Computed values

Task: estimate the GGA-PBE result for Cd5HgSe6 (Cm) (-2.4% uniaxial strain along [100]).
Answer: theoretical E_g^dir 0.331 eV

Q: What does HSE06@PBE give for a sheet of Hf2ZrS4Se2 (+0.8% uniaxial strain along a shortest lattice vector)?
A: The theoretical E_g^dir is 2.100 eV.

Q: What does TPSS give for hafnium zirconate (I4_1/a) (+3% biaxial strain in the (001) plane, other dimensions held)?
A: The theoretical E_g^dir is 4.016 eV.

Task: estimate the HSE06@PBE result for In2Ga2SSe3 (P3m1) (-1% biaxial strain in the (0001) plane).
Answer: theoretical E_g^dir 1.536 eV

Q: What does LDA give for SnPtS4 (C2/m) (+1.5% biaxial strain in the (001) plane)?
A: The theoretical E_g^dir is 1.062 eV.

Task: estimate the PBE0@PBE result for barium dioxide (Pnma).
Answer: theoretical E_g^dir 6.098 eV

Task: estimate the rev-vdW-DF2 result for calcium difluoride (Fm-3m) (-2.4% biaxial strain in the (001) plane).
Answer: theoretical E_g^dir 7.382 eV
When unstrained CaF2 (Fm-3m) is measured, the smallest direct gap is 12.1 eV (far-UV reflectance).

Task: estimate the GGA-PBE result for HfZr3O8 (Amm2) (+1.5% uniaxial strain along [010]).
Answer: theoretical E_g^dir 4.170 eV

Q: What does MS2 give for tin(IV) oxide (P6_222) (at 4 GPa)?
A: The theoretical E_g^dir is 2.536 eV.
Experiment gives SnO2 (P42/mnm) at ambient pressure a band gap of 3.3 eV (powder, diffuse-reflectance absorption edge).

Task: estimate the HSE06@PBE result for Li16TaNbP8O (R3) (+1.5% biaxial strain in the (0001) plane, other dimensions held).
Answer: theoretical E_g^dir 2.605 eV

Q: What does HSE06@PBE give for Ge3Si3N8 (Pm) (+1.5% biaxial strain in the (001) plane)?
A: The theoretical E_g^dir is 4.720 eV.

Q: What does mBJ give for MgCd3Zn2Te6 (P3m1) (+2% biaxial strain in the (0001) plane)?
A: The theoretical E_g^dir is 1.990 eV.

Task: estimate the HSE06@PBE result for Al3PAs2 (Cmc2_1) (-1.5% uniaxial strain along [010]).
Answer: theoretical E_g^dir 2.728 eV

Task: estimate the PBE+D3 result for a two-dimensional (2D) nanosheet of In3GaTe2Se2 (+2% uniaxial strain in its plane, at right angles to a shortest lattice vector, other dimensions held).
Answer: theoretical E_g^dir 1.266 eV

Q: What does HSE06@PBE give for Ge2N2O (Cmc2_1)?
A: The theoretical E_g^dir is 4.123 eV.

Task: estimate the LDA result for CsCdI2Br (Pmmm).
Answer: theoretical E_g^dir 1.198 eV

Task: estimate the rev-vdW-DF2 result for GaAlSe3 (C2/m) (on the lattice of GaAlS3).
Answer: theoretical E_g^dir 1.011 eV

Q: What does HSE06@PBE give for β-quartz germanium(IV) oxide?
A: The theoretical E_g^dir is 5.314 eV.
In experiments on GeO2 (rutile, P42/mnm), the band gap is 4.68 eV.

Task: estimate the HSE result for InGa2AlSb4 (Pmm2) (-2.4% biaxial strain in the (001) plane).
Answer: theoretical E_g^dir 0.833 eV

Q: What does PBE+D3(BJ) give for As4SSe3I4 (Pm) (on the lattice of Sb4SSe3I4)?
A: The theoretical E_g^dir is 1.087 eV.

Task: estimate the HSE result for ScIn2GaO6 (R3) (-0.8% uniaxial strain along [11-20]).
Answer: theoretical E_g^dir 4.415 eV

Q: What does PBE+D3 give for AlB2N3 (Amm2) (at 3 GPa)?
A: The theoretical E_g^dir is 2.337 eV.

Task: estimate the PBE+D3 result for In4Se3S (P3m1).
Answer: theoretical E_g^dir 0.361 eV

Task: estimate the rev-vdW-DF2 result for PbGe4SiN8 (C2/m).
Answer: theoretical E_g^dir 0.521 eV

Q: What does HSE06@PBE give for a two-dimensional (2D) nanosheet of BiSbS3 (-0.75% uniaxial strain in its plane, at right angles to a shortest lattice vector)?
A: The theoretical E_g^dir is 1.683 eV.

Task: estimate the GGA-PBEsol result for Pb2HfZrO6 (P4/mmm) (on the lattice of Pb2HfTiO6).
Answer: theoretical E_g^dir 2.275 eV

Task: estimate the GGA-PBEsol result for RbLiMgF4 (P4/mmm).
Answer: theoretical E_g^dir 5.582 eV

Task: estimate the GGA-PBE result for CaPbHf2O6 (P4/mmm) (on the lattice of CaPbTi2O6).
Answer: theoretical E_g^dir 3.242 eV

Task: estimate the HSEsol result for Sc5C3N (P6_3mc) (at 6 GPa).
Answer: theoretical E_g^dir 0.225 eV

Q: What does GGA-PBE give for MgCd2ZnSe4 (Pm)?
A: The theoretical E_g^dir is 0.998 eV.

Q: What does B3LYP give for Cd2SeTe (R3m)?
A: The theoretical E_g^dir is 1.254 eV.

Task: estimate the HSE03 result for perovskite sodium metaantimonate (Pnma) (started as Pnma).
Answer: theoretical E_g^dir 2.725 eV
In experiments on NaSbO3 (ilmenite, R-3), the band gap is 3.6 eV.